Relaxed structures from a DFT study of CdTe (F-43m) with As on 1.56% of the Te sites (2.3×10²⁰ cm⁻³); periodic array of neutral dopants, at the undoped r2SCAN+rVV10 lattice

They can include metastable forms, forms that only their symmetry keeps from distorting, and reference structures, such as a clean host or a free molecule. Many lattices were held, and may come from another functional.

A doped cell (1 As, 64 Cd and 63 Te atoms), relaxed in r2SCAN on the undoped crystal's lattice:
128
Lattice="0 13.0339 13.0339 13.0339 0 13.0339 13.0339 13.0339 0" pbc="T T T"
Cd 6.515 6.515 -0.002
Cd 9.777 9.777 -0.002
Te 1.629 1.629 1.617
Te 4.884 4.884 1.625
Te 8.146 8.146 1.629
Te 11.409 11.409 1.625
Cd 3.254 0.004 3.252
Cd 0.004 3.254 3.252
Cd 6.519 3.261 3.257
Cd 3.261 6.519 3.257
Cd 9.777 6.515 3.26
Cd 6.515 9.777 3.26
Cd 13.031 9.774 3.257
Cd 9.774 13.031 3.257
Te 4.889 1.628 4.887
Te 1.628 4.889 4.887
Te 8.15 4.884 4.892
Te 11.409 8.142 4.892
Te 4.884 8.15 4.892
Te 8.142 11.409 4.892
Te 14.664 11.404 4.887
Te 11.404 14.664 4.887
Cd 6.524 0.004 6.521
Cd 3.26 3.26 6.516
Cd 0.004 6.524 6.521
Cd 6.519 6.519 6.514
Cd 9.774 9.774 6.514
Cd 16.288 9.769 6.521
Cd 13.032 13.032 6.516
Cd 9.769 16.288 6.521
Te 8.159 1.629 8.146
Te 4.889 4.889 8.147
Te 14.663 8.134 8.146
Te 1.629 8.159 8.146
Te 11.404 11.404 8.147
Te 17.923 11.404 8.145
Te 8.134 14.663 8.146
Te 14.663 14.663 8.146
Te 11.404 17.923 8.145
Te 11.43 4.863 8.171
Te 8.146 8.146 8.151
Te 4.863 11.43 8.171
Cd 6.524 3.254 9.771
Cd 3.254 6.524 9.771
Cd 9.787 6.505 9.767
Cd 6.505 9.787 9.767
Cd 13.038 9.769 9.771
Cd 19.553 9.774 9.778
Cd 9.769 13.038 9.771
Cd 16.294 13.032 9.777
Cd 13.032 16.294 9.777
Cd 9.774 19.553 9.778
Te 11.43 1.654 11.38
Te 8.148 4.888 11.405
Te 14.639 4.863 11.38
Te 4.888 8.148 11.405
Te 11.404 8.145 11.405
Te 17.918 8.142 11.401
Te 1.654 11.43 11.38
Te 8.145 11.404 11.405
Te 14.662 11.404 11.406
Te 21.184 11.409 11.401
Te 4.863 14.639 11.38
Te 11.404 14.662 11.406
Te 17.923 14.664 11.406
Te 8.142 17.918 11.401
Te 14.664 17.923 11.406
Te 11.409 21.184 11.401
Cd 9.787 3.25 13.022
Cd 6.516 6.516 13.033
Cd 13.042 6.505 13.022
Cd 3.25 9.787 13.022
Cd 9.777 9.777 13.033
Cd 16.295 9.774 13.036
Cd 6.505 13.042 13.022
Cd 13.038 13.038 13.04
Cd 19.553 13.031 13.036
Cd 9.774 16.295 13.036
Cd 16.288 16.288 13.04
Cd 13.031 19.553 13.036
Te 11.404 4.888 14.662
Te 8.146 8.146 14.663
Te 14.659 8.146 14.663
Te 4.888 11.404 14.662
Te 11.404 11.404 14.665
Te 17.918 11.409 14.667
Te 8.146 14.659 14.663
Te 14.663 14.663 14.676
Te 21.18 14.668 14.663
Te 11.409 17.918 14.667
Te 17.922 17.922 14.665
Te 14.668 21.18 14.663
Cd 9.777 6.516 16.293
Cd 6.516 9.777 16.293
Cd 13.042 9.787 16.304
Cd 9.787 13.042 16.304
Cd 16.294 13.033 16.322
Cd 13.033 16.294 16.322
Cd 19.539 16.284 16.304
Cd 16.284 19.539 16.304
Te 11.404 8.148 17.921
Te 8.148 11.404 17.921
Te 14.639 11.43 17.947
Te 11.43 14.639 17.947
Te 17.896 14.688 17.947
Te 14.688 17.896 17.947
Te 21.179 17.922 17.921
Te 17.922 21.179 17.921
Cd 16.294 9.805 19.55
Cd 19.521 13.033 19.55
Cd 9.805 16.294 19.55
Cd 13.033 19.521 19.55
Cd 9.787 9.787 19.559
Cd 19.539 19.539 19.559
Cd 13.172 13.172 19.689
Cd 16.154 16.154 19.689
Te 11.43 11.43 21.156
As 14.663 14.663 21.18
Te 17.896 17.896 21.156
Te 21.18 21.18 21.175
Cd 16.154 13.172 22.671
Cd 13.172 16.154 22.671
Cd 13.033 9.805 22.81
Cd 9.805 13.033 22.81
Cd 19.521 16.294 22.81
Cd 16.294 19.521 22.81
Cd 13.033 13.033 26.038
Cd 16.294 16.294 26.038
